DFT results

With r2SCAN+rVV10, we obtain for CsInAs (cesium indium arsenide) (Immm, No. 71) a bulk modulus K of 19 GPa. Calculations on MgB2N2 (R-3m, No. 166) with r2SCAN yield a shear elastic modulus of 238 GPa and an elastic modulus (E) of 547 GPa. Experiment gives ZrAs2 (Pnma) a volume of 18.87 Å³/atom (diffraction). With r2SCAN, we obtain for ZrAs2 (zirconium arsenide) (Pnma, No. 62) a cell volume per atom of 19 Å³/atom. Calculations on Li2HgSn2F12 (lithium mercury tin fluoride) (R-3, No. 148) with r2SCAN+rVV10 yield a formation enthalpy of -2.7 eV atom⁻¹. With r2SCAN, we obtain for Zn2SnGeAs4(132) (I-4, No. 82) a surface formation energy of 0.8 J/m^2. With r2SCAN, we obtain for Mg3Co6IrZnP6 (R-3m, No. 166) a shear elastic modulus of 117 GPa and an elastic modulus (E) of 290 GPa. With r2SCAN, we obtain for KErS2 (potassium erbium sulfide) (R-3m, No. 166) a ρ of 4.45 g cm⁻³ and an energy relative to competing phases of -122 meV atom⁻¹. Calculations on C14 MoBe2 with r2SCAN, from the Fermi surface yield a mean free-carrier plasma frequency ω_pl of 3.75 eV. Calculations on Pd2USe4 (palladium uranium selenide) (I41/a, No. 88) with r2SCAN yield a ρ of 8.08 g cm⁻³, an energy relative to competing phases of 14 meV atom⁻¹ and a cohesive energy of 4.27 eV atom⁻¹. With r2SCAN, we obtain for Pd3Hg2Se (palladium mercury selenide) (Cmcm, No. 63) a magnetization M of 0.0 Bohr magnetons per atom. With HSE06, we obtain for BaMgO2 (barium magnesium oxide) (P3121, No. 152) a N_v*K* (electrons, HSE06) of 1, a smallest principal electron effective mass (HSE06) of 0.43 m₀, a m_e* (HSE06, heaviest direction) of 0.46 m₀, a smallest HSE06-calculated vertical energy difference between the electron band and the next band near the CB edge of 0.99 eV, an assured N_v*K* for electrons (HSE06) of 1 and an assured HSE06 electron DOS effective mass of 0.44 m₀. With HSE06, we obtain for P4O6 (P21/m, No. 11) a theoretical band gap of 4.8 eV.